First-principles data

Calculations on CoWSc (#74) with DFT-PBEsol yield a mass per unit volume of 10.30 g/cm^3, a cell length a of 5.076 angstrom, a unit-cell edge length b of 5.201 angstrom and a ⟨d_NN⟩ (Co site, 12-fold coordination) of 2.759 angstrom. With DFT-r2SCAN, we obtain for Y6In2CN (P4/mmm) a mass per unit volume of 5.693 g/cm^3, a mean nearest-neighbour distance of 2.626 angstrom, a cell length a of 4.864 angstrom, a lattice parameter c of 9.729 angstrom and a ⟨d_NN⟩ (In site, 12-fold coordination) of 3.440 angstrom. With DFT-PBEsol, we obtain for Pt3Co2 (#12) a mass per unit volume of 17.39 g/cm^3, a mean nearest-neighbour distance of 2.614 angstrom, a cell length a of 8.422 angstrom, a unit-cell edge length b of 3.771 angstrom, a lattice parameter c of 5.930 angstrom and a lattice angle β of the conventional cell of 134.5 °. With DFT-r2SCAN, we obtain for Ti2MoNi (Fm-3m) a mass per unit volume of 7.206 g/cm^3, a mean nearest-neighbour distance of 2.656 angstrom, a cell length a of 6.134 angstrom and a ⟨d_NN⟩ (Ni site, 8-fold coordination) of 2.656 angstrom. With DFT-HSE06, we obtain for LiTaPtZn (F-43m) a mass per unit volume of 12.89 g/cm^3, a mean nearest-neighbour distance of 2.657 angstrom, a cell length a of 6.136 angstrom and a ⟨d_NN⟩ (Ta site, 8-fold coordination) of 2.657 angstrom. Calculations on PdAg2O2 (#71) with DFT-r2SCAN yield a mass per unit volume of 8.827 g/cm^3, a mean nearest-neighbour distance of 2.242 angstrom, a cell length a of 2.959 angstrom, a unit-cell edge length b of 5.628 angstrom, a lattice parameter c of 8.001 angstrom and a ⟨d_NN⟩ (Ag site, 17-fold coordination) of 2.960 angstrom. In the lab, PdAg2O2 (Immm) shows a = 3.008 Å (X-ray powder diffraction, on the paper's own axes). Calculations on Au2CuBi (Fm-3m) with DFT-r2SCAN yield a mass per unit volume of 14.21 g/cm^3, a mean nearest-neighbour distance of 2.935 angstrom, a cell length a of 6.779 angstrom and a ⟨d_NN⟩ (Bi site, 8-fold coordination) of 2.935 angstrom. Calculations on Ti2Co3Cu (R-3m) with DFT-r2SCAN (remark: doubtful) yield a mass per unit volume of 7.282 g/cm^3, a mean nearest-neighbour distance of 2.499 angstrom, a cell length a of 4.707 angstrom, a lattice parameter c of 11.98 angstrom and a ⟨d_NN⟩ (Ti site, 16-fold coordination) of 2.828 angstrom.